Calculated properties

| crystal | symmetry | case | theory | remark | result |
|---|---|---|---|---|---|
| Pt2Ta(150) slab | Cmcm | - | r²SCAN | - | surface energy per unit area 2.37 J m-2 |
| AlGaCaGe | P-3m1 | - | r²SCAN | - | modulus of elasticity in shear 41 GPa; Young's modulus 99 GPa |
| Nb3TiS6 | Pmma | - | r2SCAN+rVV10 | - | enthalpy of formation -1.46 eV atom⁻¹ |
| Ti2HfRbN4(001) slab | P21/m | - | r²SCAN | - | work function φ 2.47 eV |
| Al5NiEr6O18 | P-1 | - | r²SCAN | - | cell volume per atom 10.1 A^3/atom |
| zircon-type hafnium orthosilicate | - | - | a learned potential, on slabs that it relaxed and DFT didn't | - | weighted surface energy ⟨γ⟩ from the Wulff construction (slabs optimised with an ML potential, not with DFT) 1.59 J m-2; Wulff area fraction of the main facet family from slabs relaxed with a machine-learning potential but not with DFT 49 %; equilibrium morphology flatness from MLFF-optimised slabs without DFT re-optimisation 1; Wulff shape elongation (MLIP-relaxed slabs, no DFT relaxation) 1.56; equilibrium morphology sphericity (slabs optimised by ML potential, not by DFT) 0.88 |
| ScMg2Ca4NaS8 | C2/m | - | r²SCAN | - | magnetic moment 0.00 μB per atom |
| Sn2KRb | I41/acd | - | r2SCAN+rVV10 | - | enthalpy of formation -0.38 eV atom⁻¹ |
| La2AsF2 | P-3m1 | - | r²SCAN | - | modulus of elasticity in shear 39 GPa; Young's modulus 101 GPa |
| vanadyl molybdate | P4/n | - | r2SCAN+rVV10 | - | enthalpy of formation -2.34 eV atom⁻¹ |
| Fe4Nd2Ba2O11 | Cmmm | - | r2SCAN+U | - | density 6.57 g/cm³; E_compound − E_competing phases 2 meV/atom |
| SnCuBiO2S | P4/nmm | - | rev-vdW-DF2 | with spin-orbit coupling | E_compound − E_competing phases 65 meV/atom |
| lanthanum niobate(010) slab | P2/c | - | HSE06, as a correction to r2SCAN+rVV10 | - | ionisation energy calculated with HSE06 7.83 eV; EA (HSE06) 2.89 eV |
| Sr2TaO4 | I4/mmm | - | r2SCAN+rVV10 | - | density 6.91 g/cm³; E_compound − E_competing phases 82 meV/atom; atomization energy per atom 6.50 eV atom⁻¹; density of states at the Fermi level 0.27 per eV per atom |
| WScC2 | Fd-3m | pH: 0 | a Pourbaix diagram (r2SCAN, with tabulated energies of ions and oxides) | - | Gibbs free energy relative to the stable Pourbaix phases at 0 V and pH 0 1.57 eV atom⁻¹; fraction of non-O, non-H atoms dissolved or released as gas at pH 0 and 0 V 75 %; PBR based on oxygen-containing solid products (pH 0, 0 V) 1.1 |
| CoVO4 | Cmcm | (011) surface, on: anion | r2SCAN+U | - | H adsorption energy at an anion site -1.92 eV |
| PbSr2Li6O6 | R-3 | - | GGA-PBEsol | - | enthalpy of formation -1.95 eV atom⁻¹ |
| Cd2Ti2B3(0001) slab | R-3m | - | r²SCAN | on (0001), next to Cd | adsorption energy ΔE_ads of H2 dissociated into neighboring fragments, calculated with r2SCAN 1.00 eV |
| CoVO3 | P-1 | - | r2SCAN+U | - | bulk modulus K 186 GPa |
| Ti3H | R3m | - | r²SCAN | - | modulus of elasticity in shear 50 GPa; Young's modulus 131 GPa |
| Dy2CF2 | P4/nmm | - | r2SCAN+rVV10 | with most of the surface rearranged | area fraction of {0001} facets in the Wulff shape 34 % |
| Al3LiNaSbTe4 | Pm | - | r2SCAN+rVV10 | - | cell volume per atom 30.3 A^3/atom |
| ZrSnB2O6(0001) slab | R-3 | - | r2SCAN+rVV10 | - | ionisation energy 5.58 eV |
| AlTa4SiB4(010) slab | P2/c | slab: large | RPBE | - | DFT-RPBE CO adsorption energy -0.73 eV |